Calculated properties

tetragonal InZrHf₂ [#123]
functional: DFT-PBEsol
c13: 92.49 GPa
c33: 128.2 GPa
c44: 73.00 GPa
ν_H: 0.303
aggregate compressional wave velocity V_P: 3.967 km/s
transverse sound velocity v_t of the polycrystalline aggregate: 2.107 km/s

Co2TiSi2 [I4/mmm], on the lattice of Co2HfSi2
functional: HISS+SOC
density of states within about 0.2 eV of the Fermi energy: 0.335 states/eV per atom

HgP2 [Pna21], +0.75% uniaxial strain along [001]
functional: r²SCAN+D4+SOC
computed bandgap: 1.50 eV

rhombohedral ordered CdIn₁.₅Al₀.₅O₄ [#166]
functional: GW (G0W0 from r²SCAN)
computed E_g (direct): 2.671 eV

rhombohedral MgTe [#160]
functional: DFT-PBEsol
atomic volume: 33.4 A^3/atom
lab value: MgTe (P63mc): volume = 32.42 Å³/atom (diffraction)

tetragonal ordered MgHf₀.₅Zr₁.₅In₃ [#107], at 4.5 GPa
functional: DFT-PBEsol
remark: without LO-TO splitting
maximum zone-center phonon frequency (no LO-TO splitting): 251 cm⁻¹

TaMoIr2 [I-4m2]
functional: r²SCAN+rVV10
remark: doubtful: it includes the strain energy of another functional's geometry
enthalpy of formation: -0.37 eV atom⁻¹

GeSi7C2 [R3m]
functional: DFT-r2SCAN
density of states within about 0.2 eV of the Fermi energy: 0.070 states/eV per atom
isotropic shear modulus μ (Hill approximation): 73.77 GPa
aggregate Young's modulus Y (VRH): 181.0 GPa
c11: 192.3 GPa
c12: 51.22 GPa
c13: 59.28 GPa

orthorhombic Si₆Sn₂CGe₃ [#42]
functional: DFT-HSE06
aggregate compressional wave velocity V_P: 5.964 km/s
transverse sound velocity v_t of the polycrystalline aggregate: 3.455 km/s
Debye temperature derived from elastic moduli: 409.8 K

monoclinic ordered LiZnAs₀.₅P₀.₅ [#8], uniaxial strain ∥ [100]: -1.2%
functional: EV93
computed E_g (direct): 1.220 eV

tetragonal IrLaAsO [#129]
functional: r²SCAN+rVV10
computed bandgap: 0.00 eV

tetragonal CdS [#136]
functional: DFT-PBEsol
remark: without LO-TO splitting
maximum zone-center phonon frequency (no LO-TO splitting): 312 cm⁻¹
lab value: CdS (F-43m): highest zone-centre phonon = 246 cm⁻¹ (film, 4.1 nm, 100 K, in situ resonant Raman)